Simulation summary

formula	symmetry	case	functional	result	measured
Ni7Pt	Fm-3m	-	DFT (PBE)	lattice constant a 7.183 Å; density 10.86 g/cm³; mean distance to the nearest neighbour 2.540 Å	-
Bi2Te2S	-	sheet	DFT (PBE)	lattice constant a 4.280 Å; mean distance to the nearest neighbour 3.040 Å; height between the outermost atoms 7.094 Å; shortest distance from S to its first shell of neighbours 3.032 Å; longest distance from S to its first shell of neighbours 3.032 Å	-
RuFeTe₄	#10	[010] axis strained uniaxially by +1%	DFT-LDA	lattice constant a 5.177 Å; lattice constant b 3.934 Å; lattice constant c 6.230 Å; density 8.735 g/cm³; mean distance to the nearest neighbour 2.527 Å; shortest distance from Fe to its first shell of neighbours 2.495 Å	-
Sn₄S₄Se₃Te	#156	[112̄0] axis strained uniaxially by -1%	PBE+D3(BJ)	lattice constant a 3.772 Å; lattice constant c 24.03 Å; density 5.463 g/cm³; mean distance to the nearest neighbour 2.665 Å; shortest distance from Se to its first shell of neighbours 2.698 Å; longest distance from Se to its first shell of neighbours 2.726 Å	-
MoAsI	#160	[11̄00] axis strained uniaxially by +2%	PBE+D3(BJ)	lattice constant a 3.452 Å; lattice constant c 18.97 Å; density 7.671 g/cm³; mean distance to the nearest neighbour 2.621 Å; shortest distance from As to its first shell of neighbours 2.554 Å; longest distance from As to its first shell of neighbours 2.566 Å	-
Fe₂GeS₂Se	#7	[001] axis strained uniaxially by -0.8%	DFT (PBEsol)	lattice constant a 5.695 Å; lattice constant b 5.625 Å; lattice constant c 5.665 Å; density 6.466 g/cm³; mean distance to the nearest neighbour 2.212 Å; shortest distance from S to its first shell of neighbours 2.116 Å	-
CrO₃	#40	-	PBE+D3(BJ)	lattice constant a 5.749 Å; lattice constant b 8.479 Å; lattice constant c 4.782 Å; density 2.850 g/cm³; mean distance to the nearest neighbour 1.626 Å; shortest distance from O to its first shell of neighbours 1.581 Å	a = 5.743, b = 8.557, c = 4.789 Å (diffraction, on the paper's own axes), density 2.82 g/cm³ (orthorhombic, X-ray)
GeBi₂S₂Te₂	#160	-	rev-vdW-DF2	lattice constant a 4.129 Å; lattice constant c 39.12 Å; density 6.985 g/cm³; mean distance to the nearest neighbour 2.855 Å	-